DFT results

| Formula | Symmetry | Case | measured | Theory | Remark | Result |
|---|---|---|---|---|---|---|
| monoclinic Cu2Ga2Te3S (210) surface | C2 | - | - | r2SCAN+rVV10 | - | surface energy per unit area 0.55 J/m2 |
| monoclinic LaMn16Rh15Si16 | Cm | - | - | DFT-r2SCAN | - | average volume per atom 14.4 A^3/atom |
| orthorhombic trinickel boride (021) surface | Pnma | no spin | - | r2SCAN+rVV10 | - | surface energy per unit area 2.92 J/m2 |
| rhombohedral NbBS (0001) surface | R-3m | - | - | r2SCAN+rVV10 | - | work function 5.84 eV |
| monoclinic Ti5VC3 (010) surface | C2/m | - | - | RPBE | - | RPBE adsorption energy of H -1.12 eV |
| Y3Ga5O12 | Ia-3d | - | electronic permittivity 3.72 (garnet) | DFT-r2SCAN | - | electronic contribution to the dielectric constant from r2SCAN 3.83 |
| tetragonal yttrium tetraboride | P4/mbm | - | - | DFT-r2SCAN | - | elongation of the crystal's equilibrium form 1; flatness of the Wulff construction 1.08; ⟨γ⟩_Wulff 2.087 J/m2; formation energy of a 5-nanometer particle -0.490 eV atom⁻¹; equilibrium crystal shape (ECS) sphericity Ψ 0.93 |
| rhombohedral BiMg8Sc15O32 | R-3m | no spin | - | r2SCAN0 | - | average volume per atom 12.0 A^3/atom |
| half-Heusler HfCoBi (110) surface | F-43m | - | - | DFT-r2SCAN | - | meta-GGA (r2SCAN) adsorption energy for *H -1.46 eV; r2SCAN Ead(OH) -2.261 eV; atomic hydrogen adsorption energy minus OH adsorption energy from the r²SCAN meta-GGA 0.80 eV |
| Li2Pd2H | P4/mmm | compare: elements | - | DFT (LDA) | - | V_LDA 10.85 A^3/atom; formation energy in the local density approximation -0.463 eV atom⁻¹ |
| Cd5Te4S | R3m | neutral S vacancy, S-rich | - | DFT-r2SCAN | - | formation energy 2.53 eV |
| tetragonal Pd6CuSn2 | P42/mnm | H_i | - | DFT-r2SCAN | - | H binding energy (one added atom) -0.09 eV; excess volume of the cell with one added H atom over the pristine cell 3.7 Å3; ΔM_tot of the cell on adding one H atom 0.00 μB |
| tetragonal Hg2SnSiP4 | I-4 | - | - | DFT-HSE06 | - | formation energy from the elements -0.08 eV atom⁻¹ |
| tetragonal HfZr16Si7 | I422 | - | - | DFT-r2SCAN | - | net spin moment 0.00 Bohr magnetons per atom |
| orthorhombic K2FeC4O4 | Fddd | - | - | DFT-r2SCAN | - | net spin moment 0.00 Bohr magnetons per atom |
| ScCrGe2 | Pbam | - | - | a learned potential, on slabs that it relaxed and DFT didn't | - | ⟨γ⟩_Wulff (MLIP-relaxed slabs, not DFT-relaxed) 1.71 J/m2; Wulff area fraction of the main facet family from slabs relaxed with a machine-learning potential but not with DFT 24 %; equilibrium morphology flatness from MLFF-optimised slabs without DFT re-optimisation 1.03; Wulff shape elongation (MLIP-relaxed slabs, no DFT relaxation) 1.08; ECS sphericity from MLFF-relaxed slabs without DFT relaxation 0.96 |
| tetragonal zinc antimonite | P42/mbc | - | volume 15.28 Å³/atom (diffraction) | r2SCAN+rVV10 | - | average volume per atom 15.2 A^3/atom |
| CaAlSiO4F | C2/c | start: r²SCAN | - | G0W0@r2SCAN | - | minimum direct band gap Eg (G0W0 on r2SCAN) 8.85 eV; difference between the direct and fundamental band gaps (G0W0 from r2SCAN) 0.00 eV |
| tetragonal In2GeSe | I-42d | - | - | mBJ | - | theoretical mBJ band gap indirectness (E_dir − Eg) 0.00 eV |
| Hf2Zn3 | Cmcm | - | - | DFT-r2SCAN | - | net spin moment 0.00 Bohr magnetons per atom |
| clinohedrite (CaZnSiO4·H2O) | - | - | density 3.33 g/cm³ (clinohedrite, specific gravity of mineral) | PBE0 | - | theoretical lowest direct bandgap 6.30 eV; calculated density 3.32 g/cm³; energy above the lowest-energy combination of other phases 1 meV per atom |
| orthorhombic MgSiAsP | I212121 | - | - | r2SCAN+rVV10 | - | elongation of the crystal's equilibrium form 1; flatness of the Wulff construction 1.06; surface area fraction of the dominant form on the equilibrium crystal shape 34 %; ⟨γ⟩_Wulff 0.96 J/m2; formation energy of a 5-nanometer particle -0.287 eV atom⁻¹; equilibrium crystal shape (ECS) sphericity Ψ 0.922 |
| monoclinic Cu2In2SeS3 | C2 | - | - | DFT-r2SCAN | - | calculated density 5.02 g/cm³; energy above the lowest-energy combination of other phases 3 meV per atom; cohesive energy per atom 3.61 eV atom⁻¹ |
| cubic In7CrSi4F24 | P-43m | - | - | PBE0 | the magnetic order is undecided | net spin moment 0.14 Bohr magnetons per atom |